DFT results

compound  symmetry  case  theory  remark  result  experimental value
Mo5Ti4Nb  P4/mmm, No. 123  -  PET-OMat-S (machine-learned potential)  -  Hill shear modulus 8.84 GPa; polycrystalline Young's modulus (Hill) 26.07 GPa; single-crystal elastic constant C11 222.1 GPa; single-crystal elastic constant C12 143.8 GPa; single-crystal elastic constant C13 151.7 GPa; single-crystal elastic constant C33 216.9 GPa  -
Mn2InYO7  Imma, No. 74  -  PET-OMat-S (machine-learned potential)  -  Hill shear modulus 96.90 GPa; polycrystalline Young's modulus (Hill) 245.1 GPa; ν (Hill average) 0.265; isotropic aggregate VP 7.263 km/s; aggregate shear-wave velocity VS 4.110 km/s; ΘD (elastic) 608.2 K  -
Al5Co  P-62m, No. 189  -  SevenNet-0 (machine-learned potential)  -  Hill shear modulus 30.39 GPa; polycrystalline Young's modulus (Hill) 83.79 GPa; single-crystal elastic constant C11 159.9 GPa; single-crystal elastic constant C12 92.79 GPa; single-crystal elastic constant C13 94.60 GPa; single-crystal elastic constant C33 151.8 GPa  -
Mg2Si (dimagnesium silicide)  Fm-3m, No. 225  -  DFT-r2SCAN  -  Hill shear modulus 51.76 GPa; polycrystalline Young's modulus (Hill) 120.2 GPa; single-crystal elastic constant C11 129.6 GPa; single-crystal elastic constant C12 23.86 GPa; single-crystal elastic constant C44 51.06 GPa  shear modulus 47.6 GPa (single crystal, isotropic average of measured single-crystal elastic constants), Young's modulus 120 GPa (antifluorite), C11 121 GPa (single crystal, 298 K, adiabatic), C12 22 GPa, C44 46.4 GPa
Zn4Cd4Se7Te  P3m1, No. 156  -  MACE-MPA-0+D3(BJ) (machine-learned potential)  -  Hill shear modulus 15.04 GPa; polycrystalline Young's modulus (Hill) 41.10 GPa; single-crystal elastic constant C11 70.91 GPa; single-crystal elastic constant C12 41.50 GPa; single-crystal elastic constant C13 35.19 GPa; single-crystal elastic constant C33 99.85 GPa  -
Ti3NbMn4  C2/m  -  PET-OMat-S (machine-learned potential)  -  Hill shear modulus 64.29 GPa; polycrystalline Young's modulus (Hill) 171.6 GPa; highest Gamma-point phonon wavenumber of the calculated cell 285.6 cm^-1; energy per atom referenced to the Fmmm atomic arrangement 2.217 meV atom⁻¹; ν (Hill average) 0.335; isotropic aggregate VP 6.088 km/s  -
ScBaTe2F  P4/mmm, No. 123  -  DFT-r2SCAN  -  Hill shear modulus 32.80 GPa; polycrystalline Young's modulus (Hill) 81.75 GPa; single-crystal elastic constant C11 105.8 GPa; single-crystal elastic constant C12 31.34 GPa; single-crystal elastic constant C13 20.07 GPa  -
FeScC2  P4/nmm, No. 129  -  PET-OMat-S (machine-learned potential)  -  Hill shear modulus 91.62 GPa; polycrystalline Young's modulus (Hill) 237.2 GPa; single-crystal elastic constant C11 327.5 GPa; single-crystal elastic constant C12 105.8 GPa; single-crystal elastic constant C13 115.1 GPa; single-crystal elastic constant C33 414.1 GPa  -
Ru3Mo4  I4/mmm  -  MACE-MPA-0 (machine-learned potential)  doubtful: it relaxed to a cell whose proportions differ from the given one's by over 8%  Hill shear modulus 34.03 GPa; polycrystalline Young's modulus (Hill) 97.91 GPa; single-crystal elastic constant C11 316.3 GPa; single-crystal elastic constant C12 264.2 GPa; single-crystal elastic constant C13 265.5 GPa; single-crystal elastic constant C33 258.8 GPa  -
Y2ScInN4  Cmmm  -  PET-OMAD-S (machine-learned potential)  -  Hill shear modulus 106.4 GPa; polycrystalline Young's modulus (Hill) 263.5 GPa; ν (Hill average) 0.238; isotropic aggregate VP 7.062 km/s; aggregate shear-wave velocity VS 4.139 km/s; ΘD (elastic) 578.7 K  -
Al7Cu6Co  P2/m, No. 10  -  MACE-MPA-0 (machine-learned potential)  -  Hill shear modulus 28.18 GPa; polycrystalline Young's modulus (Hill) 78.22 GPa; ν (Hill average) 0.388; isotropic aggregate VP 5.161 km/s; aggregate shear-wave velocity VS 2.210 km/s; ΘD (elastic) 316.8 K  -
BiSF  P63mc  -  PET-MAD-S 1.6+D3(BJ) (machine-learned potential)  -  Hill shear modulus 20.90 GPa; polycrystalline Young's modulus (Hill) 55.44 GPa; single-crystal elastic constant C11 108.6 GPa; single-crystal elastic constant C12 46.78 GPa; single-crystal elastic constant C13 36.11 GPa; single-crystal elastic constant C33 55.94 GPa  -
Lu3O4I  P4/mmm, No. 123  -  DFT-PBEsol  -  Hill shear modulus 26.39 GPa; polycrystalline Young's modulus (Hill) 70.38 GPa; single-crystal elastic constant C11 198.8 GPa; single-crystal elastic constant C12 74.32 GPa; single-crystal elastic constant C13 20.87 GPa  -
InFe2Hf  P4/mmm, No. 123  -  DFT-r2SCAN  doubtful  Hill shear modulus 34.13 GPa; polycrystalline Young's modulus (Hill) 92.50 GPa; single-crystal elastic constant C11 139.8 GPa; single-crystal elastic constant C12 113.0 GPa; single-crystal elastic constant C13 87.94 GPa; single-crystal elastic constant C33 117.5 GPa  -
VC  P-6m2  -  MACE-MPA-0 (machine-learned potential)  -  Hill shear modulus 115.8 GPa; polycrystalline Young's modulus (Hill) 308.3 GPa; single-crystal elastic constant C11 449.8 GPa; single-crystal elastic constant C12 184.3 GPa; single-crystal elastic constant C13 209.1 GPa; single-crystal elastic constant C33 707.7 GPa  VC (Fm-3m): shear modulus 159 GPa, Young's modulus 430 GPa (polycrystal, ultrasonic)
Ni2PtCo5  I4/mmm, No. 139  -  EAM (force field)  -  Hill shear modulus 62.78 GPa; polycrystalline Young's modulus (Hill) 169.0 GPa; single-crystal elastic constant C11 228.0 GPa; single-crystal elastic constant C12 161.1 GPa; single-crystal elastic constant C13 162.2 GPa; single-crystal elastic constant C33 221.7 GPa  -
ZnMo2C  R-3m, No. 166  -  PET-OMAD-S (machine-learned potential)  -  Hill shear modulus 72.14 GPa; polycrystalline Young's modulus (Hill) 189.8 GPa; single-crystal elastic constant C11 287.3 GPa; single-crystal elastic constant C12 102.4 GPa; single-crystal elastic constant C13 126.6 GPa; single-crystal elastic constant C33 258.8 GPa  -
AgCs5O2Te  P4/mmm, No. 123  -  DFT-r2SCAN  -  Hill shear modulus 7.72 GPa; polycrystalline Young's modulus (Hill) 20.44 GPa; single-crystal elastic constant C11 33.54 GPa; single-crystal elastic constant C12 8.85 GPa; single-crystal elastic constant C13 13.40 GPa  -
CdBe4Te5  I-4m2, No. 119  -  GFN1-xTB (tight binding)  -  Hill shear modulus 40.73 GPa; polycrystalline Young's modulus (Hill) 103.6 GPa; single-crystal elastic constant C11 144.2 GPa; single-crystal elastic constant C12 27.43 GPa; single-crystal elastic constant C13 54.58 GPa; single-crystal elastic constant C33 118.5 GPa  -
Ni2PdLu3  P4/mmm, No. 123  on the lattice of Sc3PdNi2  MACE-MPA-0 (machine-learned potential)  -  Hill shear modulus 47.03 GPa; polycrystalline Young's modulus (Hill) 128.0 GPa; single-crystal elastic constant C11 212.5 GPa; single-crystal elastic constant C12 120.7 GPa; single-crystal elastic constant C13 125.8 GPa; single-crystal elastic constant C33 211.5 GPa  -
AlGaAsSb  P3m1, No. 156  -  PET-OMAD-S (machine-learned potential)  -  Hill shear modulus 28.79 GPa; polycrystalline Young's modulus (Hill) 73.39 GPa; single-crystal elastic constant C11 91.75 GPa; single-crystal elastic constant C12 37.00 GPa; single-crystal elastic constant C13 28.51 GPa; single-crystal elastic constant C33 118.5 GPa  -
BaAl2In2O7  P63/m  at 4.5 GPa  MACE-MPA-0 (machine-learned potential)  -  Hill shear modulus 57.69 GPa; polycrystalline Young's modulus (Hill) 152.4 GPa; single-crystal elastic constant C11 212.4 GPa; single-crystal elastic constant C12 108.1 GPa; single-crystal elastic constant C13 95.06 GPa; single-crystal elastic constant C33 254.2 GPa  -
ordered Hg0.2Zn0.8S  I-4, No. 82  -  PET-OMat-S+D3(BJ) (machine-learned potential)  -  Hill shear modulus 29.12 GPa; polycrystalline Young's modulus (Hill) 76.94 GPa; single-crystal elastic constant C11 102.9 GPa; single-crystal elastic constant C12 51.71 GPa; single-crystal elastic constant C13 60.33 GPa; single-crystal elastic constant C33 94.99 GPa  -
Ag5V2  I4/mmm, No. 139  -  MACE-MPA-0 (machine-learned potential)  doubtful: it relaxed to a cell whose proportions differ from the given one's by over 8%  Hill shear modulus 20.19 GPa; polycrystalline Young's modulus (Hill) 56.27 GPa; single-crystal elastic constant C11 136.3 GPa; single-crystal elastic constant C12 45.39 GPa; single-crystal elastic constant C13 82.86 GPa; single-crystal elastic constant C33 98.91 GPa  -
C34H24O2  C2/c, No. 15  -  r2SCAN+D3(BJ)  -  Hill shear modulus 4.76 GPa; polycrystalline Young's modulus (Hill) 12.43 GPa; ν (Hill average) 0.305  -
Cu3Au5  I4mm, No. 107  -  PET-MAD-S 1.6 (machine-learned potential)  -  Hill shear modulus 32.53 GPa; polycrystalline Young's modulus (Hill) 90.04 GPa; single-crystal elastic constant C11 166.9 GPa; single-crystal elastic constant C12 113.0 GPa; single-crystal elastic constant C13 115.6 GPa; single-crystal elastic constant C33 145.2 GPa  -
La4GeAsSe2  Imma, No. 74  Imma order with 62% unlike pairs  SevenNet-0 (machine-learned potential)  -  Hill shear modulus 22.33 GPa; polycrystalline Young's modulus (Hill) 59.95 GPa; highest Gamma-point phonon wavenumber of the calculated cell 165.0 cm^-1; energy per atom referenced to the P2/m atomic arrangement 3.226 meV atom⁻¹; ν (Hill average) 0.343; isotropic aggregate VP 3.923 km/s  -
HfNb2Ta6C6  Immm  -  PET-MAD-S 1.6 (machine-learned potential)  -  Hill shear modulus 108.5 GPa; polycrystalline Young's modulus (Hill) 278.4 GPa; ν (Hill average) 0.282; isotropic aggregate VP 5.285 km/s; aggregate shear-wave velocity VS 2.910 km/s; ΘD (elastic) 409.1 K  -
CdPb3SSe3  Cm, No. 8  -  MACE-MPA-0 (machine-learned potential)  -  Hill shear modulus 16.42 GPa; polycrystalline Young's modulus (Hill) 43.60 GPa; ν (Hill average) 0.328; isotropic aggregate VP 2.920 km/s; aggregate shear-wave velocity VS 1.478 km/s; ΘD (elastic) 163.1 K  -
Al3GaP3As  R3m, No. 160  -  MACE-MPA-0 (machine-learned potential)  -  Hill shear modulus 42.69 GPa; polycrystalline Young's modulus (Hill) 110.6 GPa; single-crystal elastic constant C11 157.0 GPa; single-crystal elastic constant C12 61.57 GPa; single-crystal elastic constant C13 51.26 GPa; single-crystal elastic constant C33 167.8 GPa  -
Cu4TaHf3  P4/mmm, No. 123  -  MACE-MPA-0 (machine-learned potential)  -  Hill shear modulus 32.94 GPa; polycrystalline Young's modulus (Hill) 91.03 GPa; single-crystal elastic constant C11 138.3 GPa; single-crystal elastic constant C12 125.5 GPa; single-crystal elastic constant C13 119.0 GPa; single-crystal elastic constant C33 153.0 GPa  -
Ni15Fe4Mn  P4/mmm, No. 123  -  PET-OMat-S (machine-learned potential)  -  Hill shear modulus 94.40 GPa; polycrystalline Young's modulus (Hill) 238.0 GPa; single-crystal elastic constant C11 240.6 GPa; single-crystal elastic constant C12 127.2 GPa; single-crystal elastic constant C13 128.3 GPa; single-crystal elastic constant C33 240.6 GPa  -